First-principles data

- CsBO2 (Cmc21), (010) surface: r2SCAN+rVV10 surface energy 0.24 J/m2
- delafossite CuLaO2: r2SCAN+rVV10 Debye mean of the sound speeds 2.36 km/s, highest sound speed in any direction 6.17 km/s, lowest sound speed in any direction 1.32 km/s, acoustic impedance of a polycrystal 28.1 MRayl, least lattice thermal conductivity at 300 K by Cahill's model 0.71 W/(m K)
- Si, doped with 10^19.8 cm⁻³ Ga, grown at 1200 °C: HSE (25% exact exchange in Si, 33% in Ge) acceptor level 0.0513 eV
- In3Zr (I4/mmm, no. 139): r2SCAN+rVV10 density 8.23 g/cm³, energy above competing phases -28 meV/atom, cohesive energy 3.83 eV/atom, states at Fermi level 0.28 per eV per atom
- F–Si–Si–Cl surface dimer: r2SCAN ΔSCF with a full core hole Si 2p shift of the right atom 0.74 eV
- MgNiPu (Cmcm, no. 63): r2SCAN (remark: the magnetic order is undecided) net magnetic moment 1.78 μB/atom
- CrO3 (Ama2): r2SCAN+U formation energy -1.49 eV/atom; vs measured: formation enthalpy -140.9 kcal/mol (298 K)
- Ge2Ir2K (I4/mmm, no. 139): r2SCAN density 9.57 g/cm³, cohesive energy 4.93 eV/atom, states at Fermi level 0.40 per eV per atom
- 20 µm of 4H-BP, doped to 7e15 cm⁻³: PBE bands corrected to HSE06 with PBE electron-phonon scattering, in an energy-diffusion equation field at which electrons ionise 10⁴ times per cm 1.26 MV/cm
- Al6C3MgO4 (R3, no. 146): r2SCAN net magnetic moment 0.00 μB/atom
- Cs2PaF7 (C2/c): r2SCAN volume 18.5 Å³/atom; vs measured: volume 18.07 Å³/atom (100 K, diffraction)
- CaPd5 (P6/mmm, no. 191): r2SCAN formation energy -0.37 eV/atom